First-principles data

Ti3Nb2CN4 (R3m) (-2% uniaxial strain along [0001]) was studied in PBEsol, where its lattice parameter a equals 3.037 Å, its c equals 36.95 Å, its crystal density equals 6.708 g/cc, its mean nearest-neighbour distance equals 2.133 Å, its shortest N nearest-neighbour distance equals 2.097 Å and its longest N bond length in the first coordination shell equals 2.182 Å. Within PBE, CdZn5O6 (P3m1, #156) is found to have a calculated min. direct gap of 0.243 eV. Within GW (G0W0@PBE), high quartz (silicon(IV) oxide) is found to have a calculated Eg of 8.71 eV. Experimentally, SiO2 (P3221) has an optical gap of 8.5 eV (the onset of absorption, not the exciton's peak, at 80 K, by optical absorption, on a single crystal). InGaAl2O6 (R3, #146) ([11-20] axis strained uniaxially by +1.5%) was studied in PBEsol (remark: doubtful), where its hole effective mass (harmonic mean over directions) equals 1.642 m₀. Within r2SCAN, BaSnO2 (P4mm, #99) (-2.25% biaxial strain parallel to (001)) is found to have a strain-induced change in total energy of 4.328 meV per atom and a direction-averaged in-plane stress σip (positive for tension) of -1.627 GPa. Within CHGNet 0.3.0 (machine-learned potential), K2NiF6 (Fm-3m) is found to have a VRH shear modulus G of 10.33 GPa, an E_VRH of 26.97 GPa, a second-order elastic constant C11 of 36.69 GPa, a second-order elastic constant C12 of 16.21 GPa, a second-order elastic constant C44 of 10.40 GPa and a Poisson's ratio (Voigt–Reuss–Hill average) of 0.305. Within r2SCAN, PbSc2TiO6 (R32, #155) (at 6 gigapascals) is found to have a conduction-band effective mass of 1.85 m₀. Within r2SCAN, Hf2ZrNbO8 (P-4m2, #115) ([110] axis strained by +1.5%, remaining dimensions unchanged) (remark: doubtful: the average over energy may be far from the value at the Fermi level itself, and can even change the other way) is found to have an electronic density of states near the Fermi level (within about 0.4 eV) of 0.254 states/eV per atom.